DFT results

crystal, symmetry, case, method, remark, result, experimental value
VSiC2, P3m1, -, MACE-MPA-0 (machine-learned potential), -, volume 11.1 Å3/atom, -
PuZn2, Fd-3m, -, rev-vdW-DF2, doubtful: it includes the strain energy of another functional's geometry, formation enthalpy -0.27 eV/atom, -
Sn3Si3C8, R3m, -, r2SCAN, -, average DOS within approximately ±0.4 eV of the Fermi level 0.035 states/eV per atom, -
Mg3ZnSTe3, R3m, -, r2SCAN, -, formation enthalpy -1.03 eV/atom, -
Na3TeF, Pm-3m, +1.5% biaxial strain in the (001) plane, revTPSS, -, average electron effective mass 0.24 m0, -
Cs2K3AuO2Te, P-4m2, -, PBEsol, doubtful, directional harmonic mean hole mass ⟨1/m_h*⟩⁻¹ 1.634 m0, -
Ag8In3Sn, R3m, [0001] axis strained uniaxially by +1%, HSE06, -, computed bandgap 0.00 eV, -
In5AlAs6, P3m1, -, PBEsol, -, computed bandgap 0.00 eV, -
KAlTe2, P42/m, -, SOGGA, -, computed bandgap 1.79 eV, -
CdCN2, R-3m, -, vdW-DF-cx, -, volume 13.2 Å3/atom, volume 13.10 Å³/atom (diffraction)
InAl5AsSb5, P3m1, -, revPBE0, -, volume 29.4 Å3/atom, -
TaPt6Pb, P4/mmm, -, PBEsol, -, compression modulus 223 GPa, -
RaCd2P2, P-3m1, -, r2SCAN, -, average electron effective mass 0.10 m0, -
Mg3SiS2F6, P-3m1, -, SevenNet-l3i5+D3(BJ) (machine-learned potential), -, lowest optical phonon frequency at Γ (imaginary shown as negative) -179.8 cm^-1, -
YSc2GaC, P4/mmm, -, RPA@r2SCAN, -, formation enthalpy -0.69 eV/atom, -
Y2CoNi4Ge3, P-4m2, -, PET-OMat-S (machine-learned potential), without LO-TO splitting, ω_max(Γ) 272 cm^-1, -